When Ga₂AlN₃ (P3̄m1) (at 3 GPa) is calculated with PBE, the atomic volume is 9.2 Å3/atom. We ran r2SCAN on NbMoPt₂ (Pm) (-1% biaxial strain in the (001) plane) and found that its atomic volume is 15.6 Å3/atom. We ran PET-OMat-S (machine-learned potential) on LiBeP (P4/nmm) and found that its atomic volume is 13.0 Å3/atom. Experiment gives it a volume of 13.15 Å³/atom (diffraction). When LiF is calculated with r2SCAN, the atomic volume is 8.2 Å3/atom. Measurements on it find a volume of 8.17 Å³/atom (diffraction).